Computed values

CdPb4S5 (I4/mmm), -2% uniaxial strain along [100] / PBEsol (remark: doubtful: the gap is so narrow that the bands may be inverted) / harmonic mean of the directional hole effective masses 0.195 m_e
TiW2Mo4Al (R3m, No. 160), +2% [0001] uniaxial strain / r2SCAN / unit cell dimension a 4.437 Å / lattice parameter c 44.27 Å / crystal density 10.91 g cm⁻³ / average distance from each atom to its closest neighbor 2.704 Å / shortest bond length from Mo to its first coordination sphere 2.677 Å / distance from Mo to its farthest first-shell neighbor 3.196 Å
Hf4MnFe3 (P4/mmm), at 8 GPa / r2SCAN / average volume per atom 14.7 Å³/atom
MnGaNO (Pca21, No. 29), in the ZnGaNO lattice / r2SCAN / average distance from each atom to its closest neighbor 1.928 Å / mean distance between the manganese site and the 4 closest atoms 2.038 Å
InGa2TeSe2, nanosheet, uniaxial ΔL/L0 = +3% along the in-plane direction orthogonal to a shortest lattice vector / r2SCAN / transverse in-plane strain ε_trans -0.635 %
kesterite CZTSe (I-4, No. 82), (110) in-plane biaxial strain of +2.25%, no out-of-plane cell relaxation / HSE06 / calculated bandgap 0.66 eV; vs experiment: unstrained Cu2ZnSnSe4 (tetragonal (kesterite or stannite), I-4): band gap = 0.93 eV (300 K, spectroscopic ellipsometry)
TaAlCo3Cu (R3m, No. 160) / EAM (force field) / average volume per atom 13.2 Å³/atom
Cu2MnGeS4 (I-42m), +2% biaxial strain in the (001) plane / sX-LDA / largest single-site spin moment (m_max) 4.666 μB; vs experiment: unstrained Cu2MnGeS4 (Pmn21): ordered moment = 4.3 μB (for Mn, neutron diffraction)
Cs2AuRhF6 (Fm-3m, No. 225), in the Cs2AgRhF6 lattice / HSE06 / calculated Eg (direct) 2.922 eV / median energy of optical transitions 12.21 eV
MnFe6 (C2/m), +3% uniaxial strain along [010] / PBEsol (remark: not the ground state; doubtful) / net magnetization 0.64 Bohr magnetons per atom
TiPo (P63/mmc, No. 194) / r2SCAN / average volume per atom 23.6 Å³/atom; vs experiment: volume = 22.66 Å³/atom (diffraction)
W2CoNi2Si4 (P3m1) / PET-OMat-S (machine-learned potential) / Hill-averaged shear modulus GH 51.72 GPa / isotropic Young's modulus in the Voigt–Reuss–Hill (VRH) scheme 141.3 GPa / elastic modulus C11 220.7 GPa / elastic modulus C12 139.7 GPa / elastic modulus C13 155.3 GPa / elastic modulus C33 252.8 GPa